When Cu2GeTe3 (Cc) is calculated with HISS, the density of states within about 0.4 eV of the Fermi level is 0.032 states/eV per atom. We ran PBEsol on C substituting for N in SrNbNO2 (P4mm) (1 in 8) (remark: doubtful) and found that its substitution energy is 4.15 eV. When MnNi5 (P-62m) is calculated with MEAM (force field) (remark: without LO-TO splitting), the top optical phonon is 293 cm⁻¹. We ran r2SCAN on germanium on the phosphorus site in RbZnP (P-6m2) (substituted fraction x = 1/12) (remark: doubtful) and found that its substitution energy is 1.86 eV. When titanium on the ruthenium site in ruthenium diboride (RuB2) (Pmmn) (substituted fraction x = 1/8) is calculated with r2SCAN, the substitution energy is -0.85 eV. When tellurium on the selenium site in AlSeAt (C2/m) (substituted fraction x = 1/12) is calculated with HSE06+D3(BJ), the calculated widest gap near the Fermi level is 1.912 eV and the calculated gap between filled and empty levels is 1.912 eV. When Mg3Y3PdCu2 (P-62m) is calculated with SevenNet-0 (machine-learned potential), the lowest optical phonon at the zone centre (negative if imaginary) is 69.02 cm⁻¹. When TiAuAl (Cmcm) is calculated with r2SCAN, the shear modulus (Hill average) is 61.36 GPa, the Young's modulus (Hill average) is 161.2 GPa, the Poisson's ratio (Hill average) is 0.313, the longitudinal speed of sound in a polycrystal is 4.932 km/s, the transverse speed of sound in a polycrystal is 2.572 km/s and the elastic Debye temperature is 338.4 K. When an atomically thin sheet of WMoSeTe3 (Pmn2_1) (1-layer) is calculated with rVV10, the energy of formation is -0.08 eV per atom. When Nb2Sn (I4/mmm) is calculated with HSE06, the density of states within about 0.4 eV of the Fermi level is 0.361 states/eV per atom. We ran LDA on neutral antisite carbon on the nitrogen sublattice (site 1 of 3) in ZrNb3CN3 (P3m1) (32-atom simulation cell) and found that its density of states within about 0.4 eV of the Fermi level is 0.390 states/eV per atom. We ran HSE06 on a neutral Sr-on-Mg antisite in Sr6Mg2N (Fm-3m) (36-atom cell) and found that its density of states within about 0.4 eV of the Fermi level is 0.772 states/eV per atom. We ran r2SCAN on Ru5CuAl6 (C2/m) and found that its density of states within about 0.4 eV of the Fermi level is 0.492 states/eV per atom. When gallium on the cobalt site in a sheet of CoPtSe4 (substituted fraction x = 1/6) is calculated with LDA, the work function is 5.71 eV. We ran HSE06 on Y5Ag (P4/mmm) (remark: doubtful: it includes the strain energy of another functional's geometry) and found that its energy of formation is -0.06 eV per atom. We ran HSE06 on the (100) surface of LaZr2Ir2 (I4/mmm) (9.0 Å film) and found that its calculated band gap is 0.00 eV. We ran r2SCAN on Hg3ZnSeTe3 (Pmm2) and found that its lattice constant a is 4.490 Å, its lattice constant b is 8.978 Å and its lattice constant c is 6.390 Å. When tin on the indium site (next to 4 P) in In2Al5P4Sb3 (Cm) (10% Sn doping) is calculated with r2SCAN, the net spin moment of the cell is 1 μB and the largest spin moment on one atom is 0.167 μB. When the (11-20) face of potassium bismuth disulfide (KBiS2) (P-3m1) (8.1-Å-thick slab) is calculated with PBEsol+D3(BJ), the calculated band gap is 1.88 eV. Measurements on KBiS2 (R-3m) find an optical gap of 1.55 eV (at room temperature, by diffuse reflectance, on a powder). When Ga substituting for Si (next to 3 C and 1 Si) in Ge2SiC (R3m) (25% Ga) is calculated with rev-vdW-DF2, the density of states within about 0.4 eV of the Fermi level is 0.160 states/eV per atom. We ran PBEsol on tantalum on the aluminum site in purple plague (gold dialuminide) (substituted fraction x = 1/32) (remark: doubtful) and found that its density of states within about 0.4 eV of the Fermi level is 0.339 states/eV per atom. We ran MACE-MPA-0+D3(BJ) (machine-learned potential) on MgVI4 (P2/m) and found that its volume is 33.4 Å³ per atom. When ordered MgIn0.75Ga0.25 (P4/mmm) is calculated with r²SCAN+rVV10, the density of states within about 0.2 eV of the Fermi level is 0.337 states/eV per atom. When the (001) face of Zr2CuGe4 (Cmcm) (5.6-Å-thick slab) is calculated with PBEsol, the density of states within about 0.2 eV of the Fermi level is 0.538 states/eV per atom.